At the DFT (PBE) level, Na2Mg2CO in R3m shows a ΔHf of -0.24 eV per atom.

At the r2SCAN meta-GGA level, zinc-blende GaP (on the lattice of AlP) shows a hole effective mass mh* harmonically averaged over directions of 0.223 m0. In the lab, unstrained GaP (F-43m) shows a hole mass of 0.5 m_e (298 K).

According to PET-OMAD-S+D3(BJ) (machine-learned potential), gamma-GaSe in No. 160 (+2.4% biaxial strain in the (0001) plane) has a mean atomic volume of 23.6 A^3/atom. As measured, unstrained GaSe (P63/mmc) has a volume of 24.24 Å³/atom (diffraction).

According to optB88-vdW, ScInAl2N4 in I-4 (-3% biaxial strain in the (001) plane) has an E(ε) − E(0) of 14.08 meV per atom and a mean biaxial stress (tension positive) of -6.080 GPa.

At the RPBE level, cubic O₆Pb₂ScTa in No. 225 shows a computed lowest direct band-gap energy E_dir of 2.746 eV.

According to DFT (PBEsol), LaO₃Y in No. 156 (+2% uniaxial strain along [0001]) has an E(ε) − E(0) of 1.751 meV per atom and a longitudinal stress in uniaxial tension (+) or compression (−) of 2.087 GPa.

At the vdW-DF-cx level, AgInTe₂ in No. 160 (+1.6% biaxial strain in the (11-20) plane, other dimensions held) shows an electronic density of states near the Fermi level (within about 0.2 eV) of 0.199 states/eV per atom, a mean magnitude of the group velocity on the Fermi surface of 3.312 10⁵ m/s, an E(ε) − E(0) of 4.494 meV per atom and a mean biaxial stress (tension positive) of 1.295 GPa.

According to DFT (PBE), HNa in No. 225 has a static εr of 10.1.

At the HSE06@PBE level, Si₂Sn in No. 156 shows a computed lowest direct band-gap energy E_dir of 0.605 eV.

According to WC, ordered Cd₀.₅Zn₀.₅O in No. 8 (+1.12% shear strain between [010] and [100]) (remark: doubtful: the gap is so narrow that the bands may be crossed or inverted) has a computed lowest direct band-gap energy E_dir of 0.067 eV.

At the PBE+D3 level, ordered GaP₀.₅As₀.₅ in No. 160 (on the lattice of In2PAs) shows a lowest Γ-point phonon frequency excluding acoustic modes (imaginary reported as negative) of 81.85 cm⁻¹.

At the DFT-LDA level, AlN₃Sc₂ in No. 164 shows a VRH shear modulus G of 166.5 GPa, an isotropic Young's modulus in the Voigt–Reuss–Hill (VRH) scheme of 405.6 GPa, an elastic stiffness constant C11 of 474.6 GPa, an elastic stiffness constant C12 of 133.1 GPa and an elastic stiffness constant C13 of 108.6 GPa.

At the DFT-LDA level, GeHfNbO₈Si in No. 119 shows a ΔHf of -2.96 eV per atom.

According to r²SCAN+rVV10, an isolated sheet of S₆Sn₂Zr has an electron affinity χ of 5.61 eV.

At the DFT-LDA level, BiGaO₃ in No. 194 shows a ΔHf of -1.70 eV per atom.

At the r2SCAN meta-GGA level, OSeZr in No. 198 shows a computed band-gap energy of 2.36 eV.

According to MACE-MPA-0 (machine-learned potential), ordered ScIn₀.₅Ga₀.₅Se₃ in No. 146 (remark: without LO-TO splitting) has a top zone-centre optical mode of 219 cm⁻¹.

According to PBEsol+D3(BJ), CaZn2P2 in P-3m1 (-2% uniaxial strain along [0001]) has an E(ε) − E(0) of 3.020 meV per atom and a longitudinal stress in uniaxial tension (+) or compression (−) of -2.535 GPa.

At the PET-OMAD-S+D3(BJ) (machine-learned potential) level, AlB₃Ga₂N₆ in No. 174 (remark: without LO-TO splitting) shows a top zone-centre optical mode of 1358 cm⁻¹.

According to LAK, AlInN₃Y in No. 44 has a computed band-gap energy of 1.97 eV.

At the r2SCAN meta-GGA level, BaFe₂I₂P₂ in No. 71 (spins ferromagnetic) shows an electronic density of states near the Fermi level (within about 0.4 eV) of 0.411 states/eV per atom, a spin polarization P close to the Fermi level of -10.98 % and a maximum spin magnetic moment on a single atom of 1.579 μB.

At the PET-MAD-S 1.6 (machine-learned potential) level, AsBeNa in No. 216 shows an elastic Debye temperature θD of 374.6 K.

According to PW91, WGe2 in I4/mmm (at 4.5 GPa) has an electronic density of states near the Fermi level (within about 0.2 eV) of 0.265 states/eV per atom and a mean magnitude of the group velocity on the Fermi surface of 4.666 10⁵ m/s.

According to DFT (PBEsol), Al₃AsNP in No. 44 has an isotropic aggregate VS of 3.916 km/s and an elastic Debye temperature θD of 505.3 K.

According to r2SCAN meta-GGA, LaYTa2O8 in P2 has an electron band mass of 1.73 m0.

According to PET-OMAD-S (machine-learned potential), C₂SiTi in No. 160 has a ΔHf of -0.07 eV per atom.

According to rev-vdW-DF2, C₅Si₄Ta in No. 8 (remark: doubtful: it includes the strain energy of another functional's geometry) has a ΔHf of -0.12 eV per atom.

At the DFT (PBEsol) level, ordered RuGe₀.₅Si₀.₅ in No. 4 shows a computed lowest direct band-gap energy E_dir of 0.274 eV. As measured, RuGe0.5Si0.5 (alloy, P213) has a band gap of 0.2 eV (electrical transport).

At the DFT (PBE) level, Au₃Co₂ in No. 166 shows a mean atomic volume of 15.5 A^3/atom.

According to r2SCAN meta-GGA, BaP₂Pb₂ in No. 164 has a mean atomic volume of 31.6 A^3/atom.

According to HSE03, AlLa₂O₆Sc in No. 146 has a computed lowest direct band-gap energy E_dir of 5.337 eV.

At the DFT (PBE) level, CoH₃ in No. 167 shows a calculated density of 4.672 g cm⁻³, an avg. NN distance rNN of 1.584 angstrom, a lattice constant a of 3.905 angstrom, a lattice constant c of 10.00 angstrom and an average of the 6 shortest interatomic distances from the Co site of 1.584 angstrom.